With HSE06 hybrid DFT, we obtain for Ca4SnSBr2 in Cccm a calculated electronic band gap of 0.7 eV.
In the lab, GdOCl (P4/nmm) shows a formation enthalpy of -980.7 kJ/mol (powder, average of published experimental values). Calculations on GdOCl in P4/nmm with DFT (PBE) yield a heat of formation of -3.1 eV/atom.
With r2SCAN+U, we obtain for TlFeI₃ in No. 62 a maximum altermagnetic spin splitting of 0.08 eV, a mean altermagnetic band splitting of 0.008 eV and a stabilization energy of the best altermagnetic state over the best non-altermagnetic state of 0.4 meV per magnetic atom.
With r2SCAN meta-GGA, we obtain for K₂MgPdF₆ in No. 51 a volume of 14 Å^3/atom.
Calculations on Rb2Au2Pb in I41/amd with a learned potential, on a structure that the potential relaxed and DFT didn't yield an equilibrium volume V0 from ML force field relaxation only (no DFT relaxation) of 38.99 Å^3/atom, a formation energy from a machine-learning potential on its own relaxed structure without DFT relaxation of -0.046 eV/atom and an energy relative to competing phases from a machine-learning potential, on a geometry optimized with the potential but not with DFT of 165 meV/atom.
With r2SCAN meta-GGA, we obtain for Cs2RbCoF6 in Fm-3m a heat of formation of -2.8 eV/atom.
With PBEsol+DMFT at 600 K, paramagnetic, we obtain for CrSbO₄ in No. 109 (double counting: following, kelvin: 600) a DMFT band gap in the paramagnetic phase of 1.9 eV, a DMFT long-time local moment along one axis in the paramagnetic state, maximum over sites of 2.9 Bohr magnetons and a largest DMFT instantaneous local moment m_inst along the spin quantisation axis of 3.08 Bohr magnetons.
Calculations on Ge(NH₃)Br₂ in No. 11 with r2SCAN+D4 yield a net magnetization of 0.0 Bohr magnetons per atom.
Calculations on ThOSe in No. 129 with r2SCAN meta-GGA yield a net magnetization of 0.0 Bohr magnetons per atom.
Calculations on LiGaSnS₄ in No. 82 with HSEsol yield a calculated electronic band gap of 3.4 eV.
With HSE06 hybrid DFT, we obtain for NiMnS₂ in No. 8 a net magnetization of 0.0 Bohr magnetons per atom.
With r2SCANh, we obtain for MnSbF₈ in No. 5 a largest atom-resolved magnetic moment of 3.12 Bohr magnetons, a magnetisation μ0M of 0.00 T and a magnetic energy difference ΔE = E_other − EFM (lowest-energy other order) of -1 meV per magnetic atom.